[LDA] cubic Cu2O (space group #224), at 16 GPa: hole mass (harmonic mean over directions) = 0.243 m_e [measured: Cu2O (cuprite, Pn-3m) at ambient pressure: hole mass 0.58 m_e]